First-principles data

[PBEsol] mercuric selenide (P42/mnm): formation energy = -0.16 eV/atom [lab value: HgSe (F-43m): formation enthalpy = -43.3 kJ/mol]
[r2SCAN] Ruddlesden–Popper Sr3Ti2O7 (I4/mmm), -1.6% biaxial strain in the (001) plane: lattice strain Δd/d_0 of the (001) planes = 1.107 %
[HISS] HfRuIrSi2 (I-4m2): cell volume per atom = 15.1 A^3/atom
[HSE06] In2Ga2AlSb5 (I-4m2): formation energy = -0.24 eV/atom
[MACE-MPA-0 (machine-learned potential)] PbB2HfS6 (R-3): cell volume per atom = 22.0 A^3/atom
[HSE06] D03 Fe3Ge, +2.4% uniaxial strain along [111], other dimensions held: magnetic moment = 2.14 μ_B/atom [lab value: unstrained Fe3Ge (Fm-3m): saturation moment per atom = 1.323 μB (saturation magnetisation)]
[PBEsol] LaAg3Al (Cm): bulk modulus B = 75 GPa
[PBEsol] CaMgAgAuCd (C2221), on the lattice of CaMgAgAuZn: density of states N(E) averaged over approximately E_F ± 0.2 eV = 0.485 states/eV per atom
[HSE06] SrMg (Pmma): density of states N(E) averaged over approximately E_F ± 0.4 eV = 0.767 states/eV per atom, maximum phonon frequency at Γ (simulation cell) = 165.4 cm^-1
[HSEsol] YPt3P (P4mm), -1% biaxial strain in the (001) plane: density of states N(E) averaged over approximately E_F ± 0.2 eV = 0.298 states/eV per atom, strain energy = 3.809 meV per atom, average in-plane stress (σ_xx + σ_yy)/2 (tensile > 0) = -3.320 GPa
[DD-r2SCANH+SOC] MgZnSnO4 (Imma): computed smallest direct gap = 5.266 eV
[PET-MAD-S 1.6 (machine-learned potential)] Ge7S2SeTe4 (R3m) (remark: doubtful: the cell is unstable against strain in DFT): Hill-averaged shear modulus G_H = 21.59 GPa, modulus of elasticity (Hill average) = 52.36 GPa, elastic stiffness constant C11 = 84.28 GPa, elastic stiffness constant C12 = 23.52 GPa, elastic stiffness constant C13 = 21.70 GPa, elastic stiffness constant C33 = 24.65 GPa
[r2SCAN] Sc3Al4Ge2 (P-62m), on the lattice of Y3Al4Ge2: electron-phonon resistivity at 300 K = 115.9 μΩ cm
[PBEsol] BaSrCa2Sb2O (I4mm), -1.2% biaxial strain in the (001) plane: frequency of the lowest Γ-point optical mode (negative values denote imaginary frequencies) = 64.01 cm^-1
[PBEsol] BaAu (P63/mmc): bulk modulus B = 21 GPa
[rVV10] In3GaSe4I4 (P1): m_h* (harmonic average over directions) = 0.379 m_e, Hill-averaged shear modulus G_H = 7.95 GPa, modulus of elasticity (Hill average) = 20.89 GPa, maximum phonon frequency at Γ (simulation cell) = 230.2 cm^-1, mixing enthalpy with respect to C2/m GaSeI and C2/m InSeI = 3.499 meV per atom, polycrystalline Poisson's ratio ν (Hill average) = 0.315
[r2SCAN] PdGe (P213): cell volume per atom = 15.7 A^3/atom [lab value: PdGe (Pnma): volume = 15.75 Å³/atom (diffraction)]
[r2SCAN] CuPN2 (I-42d) (remark: without LO-TO splitting): top zone-centre optical mode = 1027 cm^-1
[PBEsol+DMFT] IrRu (Pmmn): largest screened d-shell local moment in the paramagnetic phase = 0.100 μB, maximum instantaneous local moment of a d shell = 1.581 μB, mass enhancement factor = 1.113
[r2SCAN] Ca2N2Cl (C2/c): formation energy = -1.40 eV/atom
[r2SCAN+rVV10] Ti3S5O (P31m): computed VBM–CBM gap = 0.68 eV
[r2SCAN] HfNi5Al4 (P4/mmm): density of states N(E) averaged over approximately E_F ± 0.2 eV = 0.575 states/eV per atom
[r2SCAN] Mg2Cd2Zn2Te5S (C2): cell volume per atom = 30.5 A^3/atom
[PET-OMat-S (machine-learned potential)] hexagonal gallium(III) phosphide, +1.5% biaxial strain in the (10-10) plane: cell volume per atom = 21.4 A^3/atom [lab value: unstrained GaP (F-43m): volume = 20.24 Å³/atom (diffraction)]